Calculated properties

1. Ba2CaZn3O3S3 (R3, rhombohedral): MS1 V/N 20.2 Å³/atom
2. BaCaZn2Si2 (P-3m1, trigonal): GGA-PBEsol lowest ω_opt(Γ) (< 0 if imaginary) 85.16 cm⁻¹
3. Ba2Sr2P2O (I4/mmm), -1% biaxial strain in the (001) plane: r²SCAN V/N 28.1 Å³/atom
4. La2InTe (P4/mmm): TM ΔH_f -0.98 eV/atom
5. Ag5Sn (C2, monoclinic), (100) plane strained biaxially by -2%: PET-MAD-S 1.6 (machine-learned potential) elastic strain energy 5.061 meV atom⁻¹, mean biaxial stress (tension positive) -2.279 GPa
6. Cd3In2O6 (R3m, rhombohedral): SevenNet-l3i5 (machine-learned potential) bulk modulus K 116 GPa
7. paratellurite (TeO2), uniaxial strain ε = -1.2% along [100]: HSE12s+SOC calculated energy gap 4.18 eV; vs experiment: unstrained TeO2 (α, P41212): optical gap 3.75 eV
8. anatase TiO2, uniaxial strain ε = +0.5% along [110]: GFN1-xTB (tight binding) elastic strain energy 0.148 meV atom⁻¹, axial stress under uniaxial loading (tensile positive) 0.935 GPa
9. Al3B2N4Sb (R3m, rhombohedral): GGA-PBEsol V/N 11.0 Å³/atom
10. AuInTe2 (P1), -0.8% biaxial strain in the (001) plane: GGA-PBEsol (remark: doubtful) mean high-frequency relative permittivity 16.46, directionally averaged long-wavelength refractive index 4.058; vs experiment: AuInTe2 (chalcopyrite, I-42d): refractive index 3.3 (film, at 650 nm)
11. In2CuGa3O6 (C2/m, monoclinic): MACE-MPA-0 (machine-learned potential) isotropic aggregate V_S 2.946 km/s, Debye temperature (elastic) 420.8 K
12. Au2HgCl2Br2 (C2, monoclinic): r²SCAN (remark: without LO-TO splitting) ω_max(Γ) 304 cm⁻¹
13. Be4SeO3 (P-43m, cubic): rSCAN enthalpy of mixing ΔH_mix from the F-43m end members BeSe and BeO 458.4 meV atom⁻¹
14. Ti3MoAl2 (P4/mmm, tetragonal): GGA-PBEsol elastic stiffness c33 178.0 GPa, elastic stiffness c44 64.03 GPa, isotropically averaged Drude plasma energy 2.640 eV, Drude plasma frequency for light polarized in the basal plane 2.812 eV, c-axis unscreened plasma energy 2.256 eV, (ρλ)_avg over directions 19.89 10⁻¹⁶ Ω m²
15. Fr3HBr2 (P-3m1, trigonal): r²SCAN highest Γ-point phonon frequency of the simulation cell 523.5 cm⁻¹
16. In2B3N5 (I-4m2, tetragonal), P = 2 GPa: WC calculated minimum direct band gap 0.722 eV
17. Ti3Ni2Au3 (P-62m): EAM (force field) (remark: doubtful: it relaxed to a cell whose proportions differ from the given one's by over 8%) bulk modulus K 124 GPa
18. InGa5As6 (P3m1): GFN1-xTB (tight binding) Hill-averaged shear modulus G_H 26.94 GPa, Hill-averaged Young's modulus 70.11 GPa, elastic stiffness c11 97.03 GPa, elastic stiffness c12 42.24 GPa, elastic stiffness c13 31.75 GPa, elastic stiffness c33 124.4 GPa
19. RbSrCO3F (P-6m2): r²SCAN cell length a 5.291 Å, cell parameter along the c axis 4.794 Å, D_calc 3.602 g/cm^3, avg. NN distance r_NN 1.847 Å; vs experiment: a = 5.3, c = 4.79 Å
20. Cd2PbS2Te (P3m1), on the lattice of Cd2HgS2Te: r²SCAN calculated energy gap 1.02 eV
21. moganite (SiO2) (C2/c, monoclinic): GGA-PBEsol calculated energy gap 5.70 eV; vs experiment: SiO2 (quartz, P3121): band gap 9.0 eV (approximate)
22. Ta2HfMoP4 (Pmm2, orthorhombic): HSE density of states within about 0.2 eV of the Fermi energy 0.152 states/eV per atom
23. Pb3CdSeTe3 (Amm2): GGA-PBEsol isotropic aggregate V_S 1.478 km/s, Debye temperature (elastic) 155.0 K
24. MgZrN2 (I41/amd), -1% biaxial strain in the (001) plane: r²SCAN V/N 11.3 Å³/atom
25. LiBa4CuC2O10 (I-42m, tetragonal): LDA calculated energy gap 0.99 eV
26. RuSi (Pnma, orthorhombic): GGA-PBEsol density of states within about 0.4 eV of the Fermi energy 0.635 states/eV per atom
27. Ag2CuIn (Pmm2, orthorhombic): SCAN+rVV10 (remark: doubtful: it relaxed to a cell whose proportions differ from the given one's by over 8%) density of states within about 0.2 eV of the Fermi energy 0.259 states/eV per atom, Fermi velocity averaged over the Fermi surface 11.93 10⁵ m/s
28. Fe5Ga (Cmmm, orthorhombic): HSE net spin moment 2.37 Bohr magnetons per atom
29. Mg2Cd3S3Se2 (R3m, rhombohedral), +3% (0001) biaxial strain, out-of-plane dimension fixed: PET-MAD-S 1.6+D3(BJ) (machine-learned potential) lowest ω_opt(Γ) (< 0 if imaginary) 31.15 cm⁻¹
30. SrSnS2 (R-3m, rhombohedral), cell parameters taken from SrPbS2: DSH calculated energy gap 2.13 eV
31. BeMg3Te4 (Cm, monoclinic), uniaxial strain ε = -1.5% along [010]: r²SCAN calculated minimum direct band gap 2.834 eV
32. ZnS (P3m1), -1.5% biaxial strain in the (10-10) plane, other dimensions held: Stillinger-Weber (force field) elastic strain energy 5.612 meV atom⁻¹, mean biaxial stress (tension positive) -3.373 GPa